According to optB86b-vdW, rhombohedral AgSbTe₂ has a cell volume per atom of 28 Å3/atom. Measurements on AgSbTe2 (P4/mmm) find a volume of 27.91 Å³/atom (293 K, diffraction). According to HSE06 hybrid DFT, Ta₂RuO₇F (Cmmm) has a calculated minimum vertical gap between the valence and conduction bands of 1.91 eV. At the r2SCAN meta-GGA level, D019 YAl3 (P63/mmc) shows a shear elastic modulus of 45 GPa and a modulus of elasticity in tension of 113 GPa. At the r2SCAN meta-GGA level, Rh₂Er₅O₁₂ (C2/m) (remark: without scattering by electrons or spins) shows a lattice thermal conductivity κ_a at 300 K from r2SCAN BTE calculations of 7.31 W m⁻¹ K⁻¹, a κ_lat,b (300 K, BTE, r2SCAN) of 10.14 W m⁻¹ K⁻¹, a lattice thermal conductivity along [001] at 300 K obtained by solving the BTE with r2SCAN force constants of 6.29 W m⁻¹ K⁻¹, an isotropic average of the lattice thermal conductivity tensor at 300 K without isotopic disorder (phonon Boltzmann equation, r2SCAN meta-GGA) of 8.05 W m⁻¹ K⁻¹ and a phonon thermal conductivity κ_ph in the direction where it is highest, from the Boltzmann equation with r2SCAN at 300 K of 10.14 W m⁻¹ K⁻¹.